CaAl2Si2-type BaCd2As2 by HSE06 → calculated VBM–CBM gap 1.0 eV [measured: band gap = 0.4 eV (CaAl2Si2-type trigonal, ceramic, four-probe electrical resistivity versus temperature)]
K3InSn (Cmc21) by HSE06 → calculated VBM–CBM gap 0.0 eV